[PBE+D3(BJ)] NaCl-type SnSb, +2.4% biaxial strain in (001), no Poisson relaxation: calculated band gap = 0.0 eV; vs observed: unstrained SnSb (alloy, R-3m): band gap 0 eV (metallic, no gap)
[PBEsol] baddeleyite-type NbNO (P2_1/c, monoclinic), -1.5% (001) biaxial strain: calculated band gap = 1.5 eV; vs observed: NbNO (P21/c): band gap 2.1 eV (film)
[mBJ] MgNaKF4 (I4mm, tetragonal), -2.4% (001) biaxial strain: calculated band gap = 10.9 eV
[PBE] CsNaSe (P4/nmm, tetragonal): calculated band gap = 1.2 eV
[PBEsol] TiHfPb2O6 (Pmm2, orthorhombic), +2.4% biaxial strain in (001), no Poisson relaxation: calculated band gap = 2.3 eV
[HSE06@PBE] Zn2MgO3 (P3m1, trigonal), +1.5% (0001) biaxial strain: calculated band gap = 2.9 eV; vs observed: Zn2MgO3 (alloy, P63mc): band gap 3.99 eV (film, optical transmission)
[r2SCAN] tetragonal CaTiO3 (I4/mcm): calculated band gap = 2.7 eV; vs observed: CaTiO3 (orthorhombic perovskite, Pnma): band gap 3.5 eV
[PBE+D3] In4P3As (Cm, monoclinic): calculated band gap = 0.4 eV